{"formula": "ZrHfS4", "sg": "I-4m2", "xc": "PET-OMat-S (machine-learned potential)", "remark": "without LO-TO splitting", "highest zone-center phonon [cm-1]": 323}
{"formula": "rock-salt CsF", "sg": "Fm-3m", "lab value": "CsF (Fm-3m): highest zone-centre phonon 127 cm⁻¹ (film, far-infrared transmission)", "xc": "r2SCAN", "remark": "without LO-TO splitting", "highest zone-center phonon [cm-1]": 127}